Simulation summary

[GFN1-xTB (tight binding)] B5P2As2Sb (Imm2): mean atomic volume = 13.2 Å³ per atom
[r2SCAN+D3(BJ)-ATM] SiS2 (P3221), at 4.5 GPa: mean atomic volume = 19.3 Å³ per atom [expt.: SiS2 (I-42d) at ambient pressure: volume = 21.34 Å³/atom (diffraction)]
[SG4] cubic Pt₆AgSb (Fm3̄m): mean atomic volume = 15.7 Å³ per atom
[SG4] orthorhombic Ti₂W₂CN (Imm2): mean atomic volume = 12.1 Å³ per atom
[HSE06+D3] tetragonal ruthenium tetroxide (I4̄2m), at 1.5 GPa: mean atomic volume = 14.9 Å³ per atom
[SevenNet-l3i5 (machine-learned potential)] Pb2Sn2S3Se (Cm): mean atomic volume = 26.7 Å³ per atom
[DFT (r2SCAN)] trigonal MgMn₃Se₃Te (P3m1) (remark: not the ground state): mean atomic volume = 27.5 Å³ per atom
[DFT (r2SCAN)] orthorhombic Pt₂PdSi (Fmmm): mean atomic volume = 14.5 Å³ per atom